PET-OMat-S (machine-learned potential) run on SnScBa2O6 [P4/mmm, No. 123], P4/mmm order with 67% unlike pairs finished: volume = 15 Å³ per atom
HSE06 run on WCo2Si3 [P-4m2, No. 115] finished: calculated band gap = 0.6 eV
BLYP run on CoMo2 [I4/mcm, No. 140], -2.25% uniaxial strain along [110], other dimensions held finished: density of states within about 0.2 eV of the Fermi level = 1.107 states/eV per atom
LDA (VWN) run on NiCo [Pmma, No. 51], at 20 GPa finished: net magnetic moment = 1.1 μB per atom [measured: Co0.5Ni0.5 (alloy, fcc, Fm-3m) at ambient pressure: saturation moment per atom = 1.173 μB (298 K)]
PBEsol run on Al2SSe2 [Cc, No. 9], -1% uniaxial strain along [001] finished: mean electron effective mass = 0.22 electron masses
r2SCAN+D3(BJ) run on Al4Ga2N3As3 [P3m1, No. 156] finished: density of states within about 0.4 eV of the Fermi level = 0.078 states/eV per atom
r2SCAN+D3(BJ) run on SeO2 [Pmc21], +2% biaxial strain in the (010) plane finished: calculated smallest direct gap = 4.109 eV
r2SCAN-L run on Pt5PbGe [P4/mmm] finished: volume = 17 Å³ per atom
PBEsol run on Ir2Co7Ni [P3m1], at 5 GPa finished: change in volume = -1.908 %
PET-OMat-S (machine-learned potential) run on Cu2SnIn [P-3m1, No. 164], P-3m1 order with 75% unlike pairs finished: volume = 19 Å³ per atom
HSE06 run on CdPd5 [C2/m, No. 12] finished: density of states within about 0.2 eV of the Fermi level = 0.864 states/eV per atom
PBEsol run on In4Pd2Sc3 [P-6, No. 174] finished: volume = 20 Å³ per atom
HSE12s run on Cd2AgCu3Si2O4Te4 [C2, No. 5] finished: calculated band gap = 1.6 eV
PBEsol run on Fe3Si2 [R-3m], -0.75% biaxial strain in the (0001) plane finished: net magnetic moment = 0.9 μB per atom
LDA run on Al3Mn4Ti2 [P-3m1, No. 164] (remark: doubtful: it includes the strain energy of another functional's geometry) finished: formation energy = -0.3 eV per atom
PBEsol run on VAg3Sc3Te8 [R-3m, No. 166] finished: volume = 26 Å³ per atom
PET-OMat-S (machine-learned potential) run on InRh7 [Fm-3m, No. 225] finished: formation energy = -0.1 eV per atom
PBEsol run on SrOsFeO6 [P-31m] (remark: not the ground state) finished: spin polarisation near the Fermi level = -22.76 %, largest spin moment on one atom = 2.158 μB
HSE06 run on HfZrV4Mo2C6 [Pm] finished: volume = 11 Å³ per atom
HSE06+D3 run on ordered Hf0.25Zr0.75Se3 [Cm, No. 8], +3% uniaxial strain along [010] finished: calculated smallest direct gap = 1.616 eV, energy relative to the unstrained cell = 7.940 meV/atom, uniaxial stress, positive in tension = 3.467 GPa
r2SCANh run on SrB2PbO6 [R-3, No. 148] finished: calculated band gap = 3.5 eV
SevenNet-0 (machine-learned potential) run on MgCa2SO6 [Fm-3m, No. 225] finished: formation energy = -2.1 eV per atom
HSE06 run on PdFeSe4 [P-1, No. 2] finished: density of states within about 0.4 eV of the Fermi level = 0.411 states/eV per atom
r2SCAN+D3(BJ) run on C4H10N4O2 [P-1, No. 2] (remark: doubtful: the cell isn't fully relaxed) finished: volume = 8 Å³ per atom [measured: volume = 8.77 Å³/atom (295 K, diffraction)]